{"formula": "Na3GaSe3", "sg": "P21/c", "xc": "DFT-HSE06", "computed band gap [eV]": 3.23}
{"formula": "trigonal strontium nickel oxide Sr₄Ni₃O₉", "sg": "No. 150", "xc": "r²SCAN+U", "computed band gap [eV]": 1.64}
{"formula": "Cu2ZnSiTe4", "sg": "I-42m", "xc": "HSE06+D3", "computed band gap [eV]": 1.17, "experiment": "band gap 1.47 eV (stannite, 300 K, direct)"}
{"formula": "monoclinic iridium germanide Ir₂Ge₅", "sg": "No. 15", "xc": "DFT-r2SCAN", "computed band gap [eV]": 0.00}
{"formula": "defect chalcopyrite cadmium gallium selenide", "xc": "DFT-r2SCAN", "computed band gap [eV]": 1.95, "experiment": "band gap 2.43 eV (defect chalcopyrite, 298 K)"}
{"formula": "tetragonal titanium tin oxide TiSnO₄", "sg": "No. 113", "xc": "DD-RSH-CAM with spin-orbit coupling", "computed band gap [eV]": 4.62}
{"formula": "orthorhombic cadmium titanate (CdTiO₃)", "sg": "No. 33", "xc": "DFT-HSE06", "computed band gap [eV]": 4.03, "experiment": "CdTiO3 (Pnma): band gap 2.8 eV (powder, diffuse reflectance)"}
{"formula": "monoclinic lithium tin telluride LiSnTe₂", "sg": "No. 15", "xc": "DFT-HSE06", "computed band gap [eV]": 0.00}
{"formula": "CuMg8Al15O32", "sg": "R-3m", "xc": "PBE0", "computed band gap [eV]": 4.07}
{"formula": "monoclinic Cs₂SiS₃", "sg": "No. 12", "xc": "G0W0 with spin-orbit coupling", "computed band gap [eV]": 5.27}
{"formula": "tetragonal TaPt₁₂In₃ intermetallic", "sg": "No. 123", "xc": "DFT-r2SCAN", "computed band gap [eV]": 0.00}
{"formula": "monoclinic In₂BiAsS₆", "sg": "No. 4", "xc": "DD-RSH-CAM with spin-orbit coupling", "computed band gap [eV]": 1.49}
{"formula": "tetragonal strontium chromium fluoride SrCrF₄", "sg": "No. 140", "xc": "DFT-HSE06", "computed band gap [eV]": 4.30}
{"formula": "orthorhombic calcium orthogermanate (Ca₂GeO₄)", "sg": "No. 74", "xc": "r²SCAN+rVV10", "computed band gap [eV]": 3.80}
{"formula": "NASICON-type KZr₂As₃O₁₂", "xc": "DD-RSH-CAM with spin-orbit coupling", "computed band gap [eV]": 8.89}
{"formula": "NaC5H2O5N3·2H2O", "sg": "P21/m", "xc": "DFT-HSE06", "computed band gap [eV]": 3.13}